* NaUO3 (Pm-3m): TASK maximum atom-resolved spin moment 1.138 μB; vs experiment: NaUO3 (Pnma): ordered moment 0.2 μB (for U, roughly, at a low temperature, by neutron diffraction, on a powder)